| Compound | Symmetry | Case | Functional | Remark | Result | measured |
|---|---|---|---|---|---|---|
| CdMnSe3Zn | Imm2 | - | r2SCAN | not the ground state | maximum local spin moment 4.298 μ_B | - |
| Bi4CdO12Zn | Pm | - | PET-OMat-S+D3(BJ) (machine-learned potential) | - | V/N 14 Å^3/atom | - |
| BIn3P4 | P-43m | at 0.5 GPa | GLLB-SC | - | electron band mass 0.27 m0 | - |
| CaO6SrTi2 | I-42m | -2.4% biaxial strain in the (001) plane | r2SCAN | without LO-TO splitting | top zone-centre optical mode 857 1/cm | - |
| ordered CoGe0.5Si0.5 | P2_1 | +2.4% uniaxial strain along [001], other dimensions held | PBEsol | - | lowest optical-branch frequency at the BZ center (negative for an imaginary mode) 112.5 1/cm | - |
| FeNbS4 | P-6m2 | - | rVV10 | - | ΔEf -0.7 eV per atom | - |
| AlGaO3 | R-3 | +1.5% biaxial strain in the (0001) plane | PET-OMat-S (machine-learned potential) | - | V/N 10 Å^3/atom | - |
| cubic CsSnBr3 | Pm-3m | - | r2SCAN | - | length of lattice vector a 5.843 angstrom; mass per unit volume 4.091 g/cm³; mean nearest-neighbour distance 3.163 angstrom | a = 5.803 Å (cubic perovskite, 300 K, powder XRD) |
| Ge5Si | Imm2 | -3% uniaxial strain along [100], other dimensions held | LDA | - | lowest optical-branch frequency at the BZ center (negative for an imaginary mode) 79.79 1/cm | - |
| Ce (cerium metal) | Cmcm | - | PBEsol | - | mass per unit volume 9.695 g/cm³; mean nearest-neighbour distance 2.844 angstrom; length of lattice vector a 3.051 angstrom; lattice constant b 6.092 angstrom; c 5.165 angstrom; shortest interatomic distance involving Ce 2.844 angstrom | Ce (cubic): density = 6.757 g/cm³ |
| Al2Ga3InN3P3 | P31m | +1.5% biaxial strain in the (11-20) plane | PET-MAD-S 1.6 (machine-learned potential) | - | strain-induced change in total energy 5.368 meV/atom; average in-plane normal stress (+ tensile, − compressive) 3.511 GPa | - |
| ScAgCl4 | P2/m | - | PBE+D3(BJ) | - | lowest optical-branch frequency at the BZ center (negative for an imaginary mode) 30.18 1/cm; orientationally averaged electronic relative permittivity εr,∞ 3.758; static refractive index n(0) averaged over directions 1.939 | - |